Simulation summary

rhombohedral La3ScO6 (R-3), -1.5% biaxial strain in the (11-20) plane by DFT-PBE → computed energy band gap 4.1 eV
monoclinic SnSSe (C2), C2 order by DFT (LDA) → computed energy band gap 1.3 eV [expt.: SnSSe (alloy, P-3m1): band gap 1.59 eV (nanostructure, diffuse reflectance)]
orthorhombic ordered Sc0.6Al0.4N (Immm), +1% biaxial strain in the (001) plane, other dimensions held by DFT-PBE → computed energy band gap 0.6 eV
MnI2, sheet, on the lattice of MgI2 by WC → computed energy band gap 1.0 eV
Cd8S4Se3Te (P3m1) by B3LYP → computed energy band gap 1.1 eV
tetragonal BaTiO3, -2.4% biaxial strain in the (110) plane by hybrid DFT (HSE06) → computed energy band gap 3.3 eV [expt.: unstrained BaTiO3 (P4mm): band gap 3.2 eV]
GeSb2S2Te2, nanosheet, -0.8% biaxial strain in its plane by DFT (r2SCAN) → computed energy band gap 1.0 eV
Ga2AlP2As (P3m1) by WC → computed energy band gap 1.5 eV